Simulation summary

Crystal, Space group, System, Method, Remark, Result, lab value
Pb5C4Ge, "Cm, No. 8", -, WC, doubtful: it includes the strain energy of another functional's geometry, formation energy 1.27 eV per atom, -
AsSe2S3F, "P1, No. 1", -, rVV10, -, V/N 24.1 A^3/atom, -
Ga3AsSb2, "P3m1, No. 156", pressure: 8 GPa, DFT-r2SCAN, -, a-axis length 4.081 angstrom; c-axis lattice parameter 10.01 angstrom; density ρ 6.067 g cm⁻³; mean nearest-neighbour (NN) spacing 2.466 angstrom; smallest first-neighbour distance of arsenic 2.380 angstrom; longest As–neighbour distance in the first coordination sphere 2.456 angstrom, -
Cs2GeF6, "Fm-3m, No. 225", -, DFT-PBEsol, -, V/N 19.9 A^3/atom, volume = 20.18 Å³/atom (diffraction)
TiIrZnAl, F-43m, -, r²SCAN+D3(BJ)-ATM, -, V/N 14.2 A^3/atom, -
Ta-Pt compound TaPt2, "Cmcm, No. 63", -, PET-MAD-S 1.6 (machine-learned potential), -, V/N 16.1 A^3/atom, volume = 15.90 Å³/atom (diffraction)
Cd2SnSiAs4, "I-4, No. 82", -, SOGGA, -, V/N 25.5 A^3/atom, -
D019 WCo3, P63/mmc, +1.5% biaxial strain in the (10-10) plane, DFT-HSE06, -, magnetic moment per atom 0.79 μB/atom, -
Ga6Se5S, "P3m1, No. 156", "ε_[1-100] = +1.6%, uniaxial", r²SCAN+D3(BJ), -, V/N 24.2 A^3/atom, -
Ge2Si, "Imm2, No. 44", "ε_[001] = -3%, uniaxial", Tersoff (force field), -, V/N 21.4 A^3/atom, -
Al3InSb2Bi2, "Fmm2, No. 42", -, PET-OMat-S (machine-learned potential), -, formation energy -0.02 eV per atom, -
AlSiCN, "P3m1, No. 156", (0001) in-plane biaxial strain of -2.4%, DFT-PBEsol, -, V/N 10.0 A^3/atom, -
niobium hafnium tantalum carbide (NbHfTaC3), "Imm2, No. 44", -, AM05, -, N(E) within ~0.2 eV of EF 0.290 states/eV per atom, -
cesium yttrium tin chloride (CsYSnCl6), "P312, No. 149", "(0001)-plane biaxial strain: -2.25%, cell clamped out of plane", DFT-r2SCAN, -, mean nearest-neighbour (NN) spacing 2.745 angstrom; smallest first-neighbour distance of chlorine 2.637 angstrom; longest Cl–neighbour distance in the first coordination sphere 2.816 angstrom, -
Ca2HgF6, Immm, +2.4% biaxial strain in the (001) plane, DFT-r2SCAN, -, V/N 14.0 A^3/atom, -
ordered Mg0.5Cd0.5O, "R3m, No. 160", pressure: 8 GPa, r²SCAN+D3(BJ), without LO-TO splitting, highest phonon wavenumber at q = 0 (without LO–TO splitting) 639 cm^-1, -